Computed values

Compound, Space group, Case, Functional, Result, experiment
titanium diantimonide, "P4/nmm, No. 129", -, MS1, density of states within about 0.2 eV of the Fermi energy 0.482 states/eV per atom, -
Sc2Se2Te, "Immm, No. 71", +0.5% biaxial strain in the (100) plane, hybrid DFT (HSE06), computed smallest direct gap 2.145 eV, -
MgSO4, I-4, +0.5% uniaxial strain along [001], OFR2, cell volume per atom 16.1 Å³ per atom, "unstrained MgSO4 (Pnma): volume 11.30 Å³/atom (4 K, diffraction)"
MoAs, P-6m2, -, DFT (r2SCAN), single-crystal elastic constant C13 144.9 GPa; single-crystal elastic constant C33 421.7 GPa; single-crystal elastic constant C44 153.6 GPa; isotropic Poisson ratio (VRH) 0.250; polycrystalline longitudinal elastic wave velocity vl 6.344 km/s; S-wave velocity of the polycrystalline material 3.662 km/s, -
Sc2InGaO6, "P-3m1, No. 164", -, hybrid DFT (HSE06), a 3.362 Å; c-axis length 12.40 Å; crystallographic density Dx 5.070 g/cc; mean NN distance 2.061 Å; shortest O–neighbor distance in the first coordination shell 1.941 Å; d_max from O to its first coordination shell 2.207 Å, -
Ca2AsPS6, "R3, No. 146", "+1% biaxial strain in the (0001) plane, other dimensions held", HSE12, computed energy gap 3.76 eV, -
Nb2In, "I4/mmm, No. 139", -, HISS, computed energy gap 0.00 eV, -
ZrNbV4, "F-43m, No. 216", -1% uniaxial strain along [111], PET-OMAD-S (machine-learned potential), E(ε) − E(0) 0.141 meV per atom; longitudinal stress in uniaxial tension (+) or compression (−) -0.275 GPa, -
ordered W0.5Mo0.5Rh, "Pmmm, No. 47", -, rev-vdW-DF2, heat of formation -0.18 eV/atom, -
Hf2V2C3, I4/mmm, -, DFT (r2SCAN), density of states within about 0.2 eV of the Fermi energy 0.694 states/eV per atom, -
Rb2Li2ThO4, "C2/m, No. 12", -, DFT (PBEsol), electron band mass 0.46 m₀, -
Li2ZnPbO4, "I-42m, No. 121", on the lattice of Li2CdPbO4, GW (G0W0@HSE06), computed energy gap 2.34 eV, -
Sr4Sb2O, "I4mm, No. 107", -, DD-RSH-CAM+SOC, computed energy gap 1.52 eV, -
InB3N4, "Pm, No. 6", -, hybrid DFT (HSE06), computed smallest direct gap 1.438 eV; harmonic mean of the directional hole effective masses 0.651 m₀; G_Hill 121.8 GPa; Young's modulus E in the Hill approximation 311.3 GPa; isotropic Poisson ratio (VRH) 0.278; polycrystalline longitudinal elastic wave velocity vl 8.983 km/s, -
HfZrTiTeO5, "P1, No. 1", -, BEEF-vdW, computed energy gap 1.60 eV, -
B2 RuAl, Pm-3m, +0.5% biaxial strain in the (110) plane, DFT (PBEsol), ρ(300 K) 6.7 μΩ cm, "unstrained RuAl (Pm-3m): resistivity 14.3 μΩ cm (polycrystal, 300 K, van der Pauw)"